[r²SCAN] NaGdO2 (space group R-3m, no. 166): V/N = 14.3 Å³/atom; vs observed: NaGdO2 (I41/amd): volume 14.28 Å³/atom (diffraction)
[r2SCAN+U] K8Ni2Mo3O16 (space group P-1): V/N = 17.8 Å³/atom
[r²SCAN] Ra(N3)2 (space group C2/m, no. 12): V/N = 18.8 Å³/atom
[r²SCAN] LiCaBO3 (space group P-1, no. 2): V/N = 11.1 Å³/atom; vs observed: LiCaBO3 (Pbca): volume 10.30 Å³/atom (diffraction)
[r²SCAN] GdWRu4Si3 (space group P4/nmm, no. 129): V/N = 15.3 Å³/atom
[r²SCAN] Y3O3N (space group Pm-3m, no. 221): V/N = 14.9 Å³/atom
[r²SCAN] Lu12Ni2In3 (space group I4/mmm, no. 139): V/N = 25.2 Å³/atom
[r2SCAN+U] VIBr (space group I4_1md, no. 109): V/N = 30.3 Å³/atom